Formula; Space group; System; experimental value; Method; Remark; ΔHf [eV atom⁻¹]
GaInPAs; Pmm2; -; -; GGA-PBE; -; -0.3
GaSe; P-6m2; -; formation enthalpy -159 kJ/mol (298 K); rVV10; doubtful: it includes the strain energy of another functional's geometry; -0.5
Ni6PtFe; Fm-3m; -; -; PET-OMat-S (machine-learned potential); -; -0.1
Zn3Mg2SeTe4; R3m; -; -; vdW-DF-cx; -; -0.5
AlGaInN3; P3m1; -; -; PET-OMat-S (machine-learned potential); -; -0.6
Sn2Au2Cu3Ag; Amm2; -; -; GGA-PBE; -; 0.0
Ni4AgCuSn2; Pm; -; -; r²SCAN; doubtful: it includes the strain energy of another functional's geometry; 0.0
AsTe; P63/mmc; initially wurtzite; -; GGA-PBE; -; 0.3
GaScYN3; P3m1; -; -; r²SCAN; -; -1.4
CoTiGe; P-62m; -; -; GGA-PBE; doubtful: it includes the strain energy of another functional's geometry; -0.6
TaNbN2; Imm2; Imm2 order with 58% unlike pairs; -; LAK; doubtful: it includes the strain energy of another functional's geometry; -1.2
MgSiO3; Imm2; initial symmetry: Cm (No. 8); MgSiO3 (Pbca): formation enthalpy -3.2037 eV/atom (298 K); SevenNet-0 (machine-learned potential); -; -2.6
MnPtNi6; P4/mmm; -; -; r²SCAN; doubtful: it includes the strain energy of another functional's geometry; -0.1
EuPdPtAs2; P4/nmm; -; -; SevenNet-0 (machine-learned potential); -; -0.8
MoWS6; P4mm; -; -; GGA-PBEsol; -; -0.1
Y4AsO4Cl; C2/m; -; -; SevenNet-l3i5 (machine-learned potential); -; -2.9